When RbAu (Pm-3m) is measured, the volume is 34.41 Å³/atom (293 K, diffraction). PET-OMat-S+D3(BJ) (machine-learned potential) gives hexagonal intermetallic RbAu (P$\bar{6}$m2) an atomic volume of 40.7 Å³/atom.